Simulation summary

rhombohedral Li$_2$TcCl$_6$ (No. 148); r2SCAN+rVV10; exfoliation energy (E$_{exf}$): 12.3 meV Å⁻²; exfoliation energy without dispersion correction: 2.33 meV Å⁻²
tetragonal MgPd$_2$Al (No. 123); r²SCAN; ρ: 7.31 g/cm^3; formation energy with respect to competing phases: -7 meV per atom; E$_{coh}$ per atom: 4.21 eV/atom; density of states at the Fermi energy: 0.35 per eV per atom
monoclinic K$_2$Cu$_2$ZrS$_4$ (No. 12), neutral sulfur vacancy defect, S-rich; r2SCANh; ΔE$_f$: 3.33 eV
monoclinic Cs$_2$Sn$_3$I$_8$ (No. 12); HSE06; heat of formation: -0.89 eV/atom
MgBe2Te3 (Cc); r²SCAN; heat of formation: -0.62 eV/atom
Sc4Co3Ru (P4/mmm); r²SCAN; bulk modulus B$_0$: 106 GPa
SrMnSbF (P4/nmm), elements: Mn and Sr; r²SCAN; formation energy E$_f$ of the most favorable Mn–Sr swap defect: 5.26 eV
orthorhombic GaTaO$_4$ (No. 30); HSE06; computed minimum direct band gap: 5.27 eV; computed SOC-corrected band gap: 5.08 eV; vs observed: GaTaO4 (P2/c): band gap = 4.61 eV (powder, diffuse reflectance)